formula	space group	experimental value	functional	mean atomic volume [Å^3/atom]
Mg1 Na1 Sb1	P4/nmm	volume 27.57 Å³/atom (diffraction)	r2SCAN	27
Ca3 F16 Li8 Mg1	P4mm	-	r2SCAN	10